PBEsol gives NaIn3P2Te2 (space group P-4m2) (-2% biaxial strain in the (001) plane) (remark: without LO-TO splitting) a highest Γ-point phonon frequency of 316 1/cm. HSE06 predicts that Hf4P (space group Pm-3m) has a bulk elastic modulus of 127 GPa. r2SCAN predicts that V6Mo3ZnW2 (space group Immm) (remark: without LO-TO splitting) has a highest Γ-point phonon frequency of 312 1/cm. PBEsol predicts that Hf2Ti4CN5 (space group P3m1) has a lowest optical-branch frequency at the BZ center (negative for an imaginary mode) of 96.02 1/cm, an e-ph resistivity at room temperature (I ∥ ab) of 20.43 micro-ohm cm, a phonon resistivity ρph parallel to c at room temperature of 24.31 micro-ohm cm, an electron-phonon coupling constant λ of 0.644 and an electronic MFP λe (T = 300 K) of 4.557 nm. r2SCAN gives K6B2Sb3As (space group P1) a ⟨ε∞⟩ of 4.825 and a static refractive index n(0) averaged over directions of 2.196. PBEsol gives BeHgZnS3 (space group Imm2) (+0.75% biaxial strain in the (100) plane) a strain energy per atom of 0.945 meV/atom and a mean in-plane stress σ∥ (positive = tensile) of 1.052 GPa. LAK predicts that ZrTiC (space group P-62m) (remark: doubtful: it includes the strain energy of another functional's geometry) has an E_f of -0.31 eV atom⁻¹. r2SCAN gives fergusonite LuNbO4 (space group C2/c) (+2% biaxial strain in the (001) plane, other dimensions held) (remark: without LO-TO splitting) a highest Γ-point phonon frequency of 795 1/cm. r2SCAN+D3(BJ) predicts that Po3Se2S4 (space group P1) has a volume per atom of 27.8 A^3/atom. PBEsol predicts that Rh2PdZn3 (space group P4/mmm) (+1% biaxial strain in the (100) plane, other dimensions held) has a lowest optical-branch frequency at the BZ center (negative for an imaginary mode) of 103.1 1/cm. PBEsol gives Hf2ZrC2N (space group I4mm) an E_f of -1.32 eV atom⁻¹. PBEsol+DMFT gives MgVGe (space group P4/nmm) (at 4 GPa) a theoretical band gap of 0.00 eV. PBEsol gives V2TaNbC4 (space group P2/m) a bulk elastic modulus of 322 GPa. rSCAN predicts that GaAl3N4 (space group P-4m2) (-3.6% biaxial strain in the (001) plane) has a strain energy per atom of 27.46 meV/atom and a mean in-plane stress σ∥ (positive = tensile) of -12.26 GPa. r2SCAN gives K2H2I3Br (space group P3m1) a harmonic mean of the directional hole effective masses of 1.298 m_e, a maximum phonon frequency at Γ (simulation cell) of 1359 1/cm and a ΔH_mix relative to KHBr2 (P63/mmc) and KHI2 (P63/mmc) of 1.751 meV/atom. GFN1-xTB (tight binding) gives ZrSe3 (space group P21/m) (+1% uniaxial strain along [010]) a lowest optical-branch frequency at the BZ center (negative for an imaginary mode) of 46.23 1/cm. r2SCAN gives Ga5Sb2As3 (space group Cm) an E_f of -0.34 eV atom⁻¹. HISS predicts that SiO2 (space group C2) (-1.6% biaxial strain in the (010) plane) has a volume per atom of 15.1 A^3/atom. In the lab, unstrained SiO2 (P3121) shows a volume of 12.58 Å³/atom (diffraction). GLLB-SC predicts that Al2O3 (space group R3m) (+1.5% biaxial strain in the (0001) plane) has a theoretical band gap of 7.07 eV. Measurements on unstrained Al2O3 (α (sapphire), R-3c) find a band gap of 8.8 eV. LDA predicts that CoAsO4 (space group C2/m) has a theoretical band gap of 1.07 eV. AM05 gives K2GeAs2 (space group Ibam) (remark: doubtful: it includes the strain energy of another functional's geometry) an E_f of -0.43 eV atom⁻¹. rVV10 gives MgAcGeBr (space group R-3m) (at 0.5 GPa) a theoretical direct band gap of 0.975 eV. LDA gives ScCu4Zn (space group F-43m) a theoretical band gap of 0.00 eV. r2SCAN gives Mg2LiAlSe4 (space group Cm) a lowest optical-branch frequency at the BZ center (negative for an imaginary mode) of 53.75 1/cm, a ⟨ε∞⟩ of 4.425 and a static refractive index n(0) averaged over directions of 2.103. Stillinger-Weber (force field) predicts that Zn2TeSe (space group P-4m2) has a ΔH_mix relative to ZnTe (F-43m) and ZnSe (F-43m) of 16.90 meV/atom. PBEsol gives γ2′-AuCd a theoretical band gap of 0.00 eV. vdW-DF2 gives B19 MoIr (remark: without LO-TO splitting) a highest Γ-point phonon frequency of 196 1/cm. PBEsol predicts that TiPdAl (space group P63/mmc) has a ρλ along the c-axis of 5.020 10⁻¹⁶ Ω m². PET-OMat-S (machine-learned potential) predicts that MgIr2Sn2 (space group P-3m1) (+1.5% biaxial strain in the (11-20) plane, other dimensions held) has a strain energy per atom of 7.335 meV/atom and a mean in-plane stress σ∥ (positive = tensile) of 3.862 GPa. PET-OMat-S (machine-learned potential) predicts that Mg2Zn2S3Se (space group P3m1) has an E_f of -1.05 eV atom⁻¹. r2SCAN predicts that MgScPtAg (space group F-43m) has a volume per atom of 17.6 A^3/atom. HSE06 gives Pt7Ni2 (space group P-31m) (at 2.5 GPa) a magnetic moment per atom of 0.51 μ_B/atom.